First-principles data

Formula, Space group, Case, Theory, Result, lab value
Mo5N8W3, P-6m2, uniaxial strain ε = +1.5% along [0001], GGA-PBEsol, average DOS within approximately ±0.4 eV of the Fermi level 0.395 states/eV per atom; ΔE vs. the undeformed cell 4.746 meV/atom; uniaxial stress σ (positive in tension) 10.19 GPa, -
Ca2NbO6Sn, Pmm2, -, GGA-PBEsol, average DOS within approximately ±0.2 eV of the Fermi level 0.239 states/eV per atom, -
B4Fe2Mo, Immm, uniaxial strain ε = -1.5% along [001], GGA-PBEsol, computed Eg 0.00 eV, -
Pt2Rh, P-3m1, -, r²SCAN, average DOS within approximately ±0.2 eV of the Fermi level 1.835 states/eV per atom; mean Fermi speed 3.610 10⁵ m/s, -
Ge7Sn, P-43m, at the lattice parameters of SnSi7, GGA-PBE, computed Eg 0.00 eV, "Ge7Sn (alloy, Fd-3m): band gap 0.49 eV (film, 4 K, photoluminescence peak)"
LiNaNb2O6, R3, -, PBE0@PBE, computed minimum direct energy gap 5.954 eV, -
Se3TaTeW, P3m1, -, LDA+SOC, average DOS within approximately ±0.2 eV of the Fermi level 0.562 states/eV per atom, -
AlInN7Sc5, Cm, "(001) biaxial strain, ε = -0.8%", r²SCAN, a-axis length 13.69 Å; unit cell dimension b 3.146 Å; length of lattice vector c 7.784 Å; density 4.971 g/cm3; average nearest-neighbor distance 2.180 Å; shortest center-to-vertex distance in the Al coordination polyhedron 2.147 Å, -
MnNPSn, P3m1, uniaxial strain ε = -1% along [1-100], GGA-PBEsol, cell volume per atom 16.0 A^3/atom, -
SeTeZn2, R3m, "(0001) biaxial strain, ε = -1%", Stillinger-Weber (force field), min. optical phonon freq. at Γ (imag. as negative) 76.15 1/cm, -
GeSi, Pmm2, -, r²SCAN, cell volume per atom 21.5 A^3/atom, -
AlAsPSb, Pmm2, -, RPBE, average DOS within approximately ±0.2 eV of the Fermi level 0.253 states/eV per atom; mean Fermi speed 5.654 10⁵ m/s, -